DFT results

At the HSE06 hybrid DFT level, Ca2PtPd in No. 123 (remark: without LO-TO splitting) shows an ω_max(Γ) of 283 1/cm.
At the DFT (PBEsol) level, ZnInNO in No. 26 shows a formation energy from the elements of -0.72 eV/atom.
According to DFT (PBEsol), Ag3PdCu2Sn2 in Amm2 has a ρ_calc of 10.09 g/cm³, a mean NN distance of 2.752 Å, a lattice parameter a of 4.593 Å, a b-axis length of 5.737 Å, a lattice constant c of 9.927 Å and a mean bond length between the Pd site and its 12 nearest neighbours of 2.853 Å.
At the revTPSS level, B5AlAs2Sb4 in No. 156 shows a density of states within about 0.4 eV of the Fermi energy of 0.150 states/eV per atom.
According to DFT-LDA, ZrMnCo3Cu in No. 160 (remark: doubtful: it includes the strain energy of another functional's geometry) has a formation energy from the elements of -0.15 eV/atom.
At the DFT (PBEsol) level, AgCu2SbTe4 in I-42m shows a bulk modulus of 54 GPa.
According to MS-B86bl, RhIr2Mg3 in No. 123 has an atomic volume of 14.9 Å³/atom.
According to BLYP, Ti3Zn2Cd in Cmmm has a magnetic moment of 0.20 Bohr magnetons per atom.
According to r2SCAN meta-GGA, B3AlP3Sb in No. 8 has a formation energy from the elements of -0.19 eV/atom.
According to r2SCAN meta-GGA, MgSb2O6 (magnesium antimonate) in No. 12 has a lowest optical-branch frequency at the BZ center (negative for an imaginary mode) of -64.80 1/cm, an average electronic part of the relative permittivity of 3.714 and a n_avg (long-wavelength limit, mean over directions) of 1.927. As measured, MgSb2O6 (bystromite, P42/mnm) has a refractive index of 1.885 (at 589 nm).
According to r2SCAN meta-GGA, AgTl2AsTe2 in No. 119 has an atomic volume of 33.7 Å³/atom.
At the HSE06 hybrid DFT level, A15 niobium-tin in No. 223 (+1.6% [001] uniaxial strain, lateral dimensions fixed) shows a calculated Eg of 0.00 eV. In the lab, unstrained Nb3Sn (A15, Pm-3n) shows a band gap of 0 eV (a metal, no gap).
At the HSE06+D3(BJ) level, GeBiTe3 in No. 148 (in the unit cell of SiBiTe3) shows a calculated Eg of 0.70 eV.
At the r²SCANh level, Al2BP3 in No. 119 (strained +2.25% in shear between [001] and [110]) shows a calculated Eg of 1.69 eV.
According to HISS, Ca2Rh2Hg in No. 71 has a calculated Eg of 0.00 eV.
According to DFT (PBEsol), ordered Ga0.75Al0.25N in No. 156 (+2.4% (0001) biaxial strain, out-of-plane dimension fixed) has a strain-induced change in total energy of 18.02 meV per atom and a ⟨σ∥⟩ (tension positive) of 10.38 GPa.
At the mBEEF level, C1b MnRhSb shows a density of states within about 0.4 eV of the Fermi energy of 0.641 states/eV per atom, a spin polarization P close to the Fermi level of -1.11 % and a maximum atom-resolved spin moment of 4.021 μ_B.
At the r²SCAN+D3(BJ)-ATM level, NaAgLi2ZrO4 in No. 8 shows a calculated Eg of 1.95 eV.
At the GFN1-xTB (tight binding) level, Ge2SiC in P-4m2 (+0.75% uniaxial strain along [110]) shows a density of states within about 0.2 eV of the Fermi energy of 0.093 states/eV per atom, a strain-induced change in total energy of 0.286 meV per atom and a uniaxial normal stress (compression negative) of 0.704 GPa.
According to DFT (PBEsol), Li2O (lithium oxide) in No. 136 has a formation energy from the elements of -1.81 eV/atom. Measurements on Li2O (Fm-3m) find a formation enthalpy of -598 kJ/mol, or -2.066 eV/atom (298 K, Kubaschewski thermochemical tables).
According to MS1, CsPSSe2 in No. 71 (uniaxially strained by +1.6% along [100]) has a calculated minimum direct band gap of 2.030 eV.
According to r2SCAN meta-GGA, CdP2 (cadmium diphosphide) in No. 98 has a G_VRH of 28.73 GPa, a Hill Young's modulus EH of 73.09 GPa, an elastic tensor component C11 of 64.98 GPa, an elastic tensor component C12 of 46.07 GPa and an elastic tensor component C13 of 38.07 GPa.
According to HISS, NaH3N3C3O3Cl in No. 160 (-1.5% equibiaxial strain in (0001)) has a calculated minimum direct band gap of 7.270 eV.
According to PET-OMat-S (machine-learned potential), WNb2AlC2 in No. 156 (remark: without LO-TO splitting) has an ω_max(Γ) of 636 1/cm.